How well do first-principles methods describe Pb2(CO3)Cl2 (P4/mbm)?

### Volume
| source | value | notes |
|---|---|---|
| lab | 18.48 Å³/atom | diffraction |
| r2SCAN meta-GGA | 18.58 Å³/atom | calculated |
| r2SCAN+rVV10 | 18.16 Å³/atom | calculated |

### Density
| source | value | notes |
|---|---|---|
| lab | 6.08 g/cm³ | phosgenite, specific gravity |
| lab | 6.133 g/cm³ | phosgenite |
| lab | 6.13 g/cm³ | phosgenite |
| lab | 6.15 g/cm³ | phosgenite |
| r2SCAN+rVV10 | 6.23 g/cm³ | calculated |
| r2SCAN meta-GGA | 6.09 g/cm³ | calculated |